Simulation summary

compound & symmetry & system & method & remark & result & experiment \\
\hline
SnInPd$_6$ & Fm-3m & - & DFT (r2SCAN) & - & electron-phonon mass enhancement parameter λ 0.326; electronic mean free path ℓ at 300 K 7.930 nm & - \\
FeTi$_4$S$_4$ & I4/m & - & PET-OMat-S (machine-learned potential) & - & G$_{VRH}$ 63.10 GPa; Hill-averaged Young's modulus 158.7 GPa; elastic constant C$_{11}$ 173.0 GPa; elastic constant C$_{12}$ 86.50 GPa; elastic constant C$_{13}$ 68.71 GPa; elastic constant C$_{33}$ 188.8 GPa & - \\
CuZnAu$_4$Cd$_2$Ba$_2$ & C222 & on the lattice of Ba2Cd2Au4ZnAg & r²SCAN+SOC & doubtful & D(E) averaged from about 0.2 eV below to about 0.2 eV above E$_F$ 0.382 states/eV per atom & - \\
ZnNaP & P-6m2 & - & DFT (r2SCAN) & - & computed electronic band gap 0.80 eV & - \\
GaZnSrGe$_2$ & I-4m2 & - & DFT (PBEsol) & - & D(E) averaged from about 0.2 eV below to about 0.2 eV above E$_F$ 0.299 states/eV per atom; G$_{VRH}$ 13.58 GPa; Hill-averaged Young's modulus 37.79 GPa; elastic constant C$_{11}$ 66.03 GPa; elastic constant C$_{12}$ 61.02 GPa; elastic constant C$_{13}$ 49.49 GPa & - \\
BiTeBr & P2$_1$/m & - & PET-MAD-S 1.6+D3(BJ) (machine-learned potential) & - & wavenumber of the lowest-lying optical phonon at the Brillouin zone centre (negative if imaginary) 28.46 cm-1 & - \\
AgSr2LaSe4 & P2/m & on the lattice of NaSr2LaSe4 & DFT (r2SCAN) & - & computed smallest direct gap 1.892 eV & - \\
Al$_2$Se$_5$ & I4/m & -1% uniaxial strain along [100] & DFT (PBEsol) & - & ΔE vs. the undeformed cell 0.423 meV atom⁻¹; σ$_{uniaxial}$ (tensile > 0) -0.584 GPa & - \\
half-Heusler PtHfGe & F-43m & +2.4% uniaxial strain along [001] & DFT-LDA & without LO-TO splitting & ω$_{max}$(Γ) 187 cm-1 & - \\
TiZrTa$_2$Si$_2$ & C2/m & - & vdW-DF2 & - & mean atomic volume 17.6 Å^3/atom & - \\
TaNb3V4Al4 & Pmm2 & -0.5% biaxial strain in the (001) plane & DFT (PBEsol) & - & D(E) averaged from about 0.4 eV below to about 0.4 eV above E$_F$ 0.862 states/eV per atom; ΔE vs. the undeformed cell 0.659 meV atom⁻¹; average in-plane normal stress (+ tensile, − compressive) -1.504 GPa & - \\
Cd$_2$Be$_2$STe$_3$ & Pmm2 & - & PET-MAD-S 1.6 (machine-learned potential) & - & formation enthalpy -0.55 eV per atom & - \\
Ga$_2$Ba$_3$O$_6$ & I4/mmm & - & hybrid DFT (HSE06) & - & wavenumber of the lowest-lying optical phonon at the Brillouin zone centre (negative if imaginary) 66.06 cm-1 & - \\
WIrO$_5$ & Amm2 & - & MACE-MPA-0 (machine-learned potential) & - & wavenumber of the lowest-lying optical phonon at the Brillouin zone centre (negative if imaginary) 68.15 cm-1 & - \\
Y$_2$O$_2$Se & P-3m1 & -3% uniaxial strain along [11-20] & DFT (PBEsol) & - & wavenumber of the lowest-lying optical phonon at the Brillouin zone centre (negative if imaginary) 137.9 cm-1; lattice thermal conductivity at 300 K, averaged over x, y and z 15.86 W/m·K; basal-plane (⊥ c) lattice thermal conductivity at T = 300 K 16.72 W/m·K; κ$_L$ along the c axis at 300 K 14.14 W/m·K; isotopically pure lattice thermal conductivity κ$_{pure}$ at 300 K, averaged over x, y and z 16.56 W/m·K & - \\
Ba2Ag2SeTeCl2 & P4mm & - & DFT-LDA & - & computed smallest direct gap 1.247 eV & - \\
Pt$_2$V & I4/mmm & - & DFT (PBEsol) & - & mean atomic volume 14.5 Å^3/atom & Pt2V (Immm): volume = 14.39 Å³/atom (diffraction) \\
Mg2Ti3Ag & P4/mmm & - & r²SCAN+D3(BJ)-ATM & doubtful & net magnetic moment μ 0.23 μ_B/atom & - \\
D019 Mn$_3$Ge & - & +1.2% biaxial strain in the (11-20) plane & DFT (r2SCAN) & - & unit-cell parameter a 5.496 Å; c-axis lattice parameter 4.436 Å; theoretical density 6.848 g/cm^3; average nearest-neighbor distance ⟨d$_{NN}$⟩ 2.702 Å; minimum first-shell coordination distance d$_{min}$ of Ge 2.709 Å; longest Ge–X distance (X = first-shell neighbor) 2.754 Å & unstrained Mn3Ge (hexagonal DO19, P63/mmc): a = 5.36, c = 4.32 Å \\
RbLiMgO2 & C2/m & - & DFT (r2SCAN) & - & maximum phonon frequency at Γ (simulation cell) 611.2 cm-1 & - \\
Zn$_4$Cd$_3$Se$_7$ & R3m & -1% biaxial strain in the (0001) plane & MACE-MPA-0+D3(BJ) (machine-learned potential) & without LO-TO splitting & ω$_{max}$(Γ) 233 cm-1 & - \\
Co4N & Pm-3m & +1.6% biaxial strain in the (001) plane & SevenNet-l3i5 (machine-learned potential) & - & ΔE vs. the undeformed cell 3.615 meV atom⁻¹; average in-plane normal stress (+ tensile, − compressive) 3.598 GPa & - \\
TiCoSi & P4/nmm & - & SCAN & - & D(E) averaged from about 0.4 eV below to about 0.4 eV above E$_F$ 0.628 states/eV per atom & - \\
GaLuCO & R-3m & - & SevenNet-l3i5+D3(BJ) (machine-learned potential) & - & wavenumber of the lowest-lying optical phonon at the Brillouin zone centre (negative if imaginary) 65.76 cm-1 & - \\